{"compound": "Eu2NF2", "space_group": "P4/nmm", "method": "r2SCAN meta-GGA", "formation energy [eV/atom]": -2.85}
{"compound": "monoclinic H6KRbSi2", "space_group": "Pm, no. 6", "method": "r²SCAN+U ΔSCF estimate", "estimated depth of Eu²⁺'s 5d level below the conduction band [eV]": 0.95}
{"compound": "Ba4PdTe5", "space_group": "Immm", "system": "(001) surface", "method": "r²SCAN+rVV10", "surface energy [J/m2]": 0.35}
{"compound": "monoclinic BiO5PbV", "space_group": "C2/m, no. 12", "method": "r2SCAN meta-GGA", "volume [Å³/atom]": 15.2}
{"compound": "tetragonal O4Rb2U", "space_group": "I4/mmm, no. 139", "method": "r2SCAN meta-GGA", "volume [Å³/atom]": 19.0}
{"compound": "cubic InLa3(111) surface", "space_group": "Fm-3m, no. 225", "method": "DFT (PBE)", "remark": "perhaps lowered by a distortion", "surface energy [J/m2]": 0.76}
{"compound": "rhombohedral BaO3Ti", "method": "HSE06 hybrid DFT", "calculated band gap [eV]": 3.98, "experiment": "BaO3Ti (P4mm): band gap 3.25 eV"}
{"compound": "hexagonal CdCsO4P", "space_group": "P63, no. 173", "method": "r2SCAN meta-GGA", "formation energy [eV/atom]": -2.18}
{"compound": "Li2PbCl6", "space_group": "C2", "method": "r²SCAN+rVV10", "calculated least direct gap [eV]": 1.96}
{"compound": "cubic CaPt", "space_group": "Pm-3m, no. 221", "method": "r2SCAN meta-GGA", "density [g/cm³]": 9.39, "energy above competing phases [meV/atom]": 50, "cohesive energy [eV/atom]": 4.80, "states at Fermi level [per eV per atom]": 0.24}
{"compound": "Hf on nitride planes Al·Al·Al·Al·Al·Al·Al·Al·Al·Al·Al·Al·Al·Al on GaN at −2.1% strain, In in channel plane 2", "method": "DFT (PBEsol)", "remark": "planes in order from the GaN", "sheet density [10¹²/cm²]": 37.9, "mean barrier height [eV]": 1.64, "least buckling of a nitride plane [Å]": 0.59, "depth of the electron gas [Å]": 3.53, "subband splitting [eV]": 1.08}
{"compound": "cubic Ba2O6SnZr", "space_group": "Fm-3m, no. 225", "method": "HSE06 hybrid DFT", "calculated band gap [eV]": 5.84, "experiment": "BaZr0.5Sn0.5O3 (alloy, Pm-3m): band gap 4.2 eV (UV-vis diffuse reflectance at room temperature)"}
{"compound": "corundum-type O3Rh2", "method": "r2SCAN meta-GGA", "volume [Å³/atom]": 10.6}
{"compound": "Ag2Si2O5", "space_group": "Ccc2", "method": "r2SCAN meta-GGA", "formation energy [eV/atom]": -2.00}
{"compound": "monoclinic Ag2Se3Si", "space_group": "C2/m, no. 12", "method": "HSE06 hybrid DFT", "calculated band gap [eV]": 1.66}
{"compound": "orthorhombic Li4S3Zn", "space_group": "Imm2, no. 44", "system": "element: Li, temperature: 600, vacancies: 2", "method": "PET-MAD, by classical dynamics", "log10 of Li's tracer diffusion coefficient (or its upper limit) at 600 K with 2% of its sites empty, in dynamics under a universal potential [cm²/s]": -6.42, "log10 of Li's ionic conductivity (or its upper limit) at 600 K with 2% of its sites empty, in dynamics under a universal potential [S/cm]": -1.39, "activation energy of Li's diffusion with 2% of its sites empty, in dynamics under a universal potential [eV]": 0.51}
{"compound": "TbZrSb", "space_group": "I4/mmm", "system": "(001) surface", "method": "RPBE", "barrier to splitting gaseous H2 in RPBE [eV]": 0.65, "energy of H2's fragments side by side in RPBE [eV]": -0.03, "transition-state energy for splitting H2 in RPBE [eV]": 0.65}
{"compound": "Li2Al2TeO7", "space_group": "R32", "method": "HSE06 hybrid DFT", "calculated least direct gap [eV]": 3.68}
{"compound": "antiperovskite CGaMn3", "space_group": "Pm-3m, no. 221", "method": "DFT (PBEsol)", "formation energy [eV/atom]": -0.13}
{"compound": "cubic Be3Ni(221) surface", "space_group": "Pm-3m, no. 221", "system": "non-spin-polarized", "method": "DFT (PBE)", "surface energy [J/m2]": 2.27}
{"compound": "cubic I2KRb", "space_group": "Fm-3m, no. 225", "method": "r2SCAN meta-GGA", "magnetic moment [μB/atom]": 0.00}
{"compound": "Ac2BiAs", "space_group": "P4/mmm", "method": "r2SCAN meta-GGA", "magnetic moment [μB/atom]": 0.00}
{"compound": "rhombohedral Pd2Se3Tl", "space_group": "R-3m, no. 166", "method": "r²SCAN+rVV10", "density [g/cm³]": 7.77, "energy above competing phases [meV/atom]": 11, "cohesive energy [eV/atom]": 3.66}
{"compound": "cubic Laves phase LaRu2(111) surface", "method": "RPBE", "adsorption energy of N by RPBE [eV]": -1.14}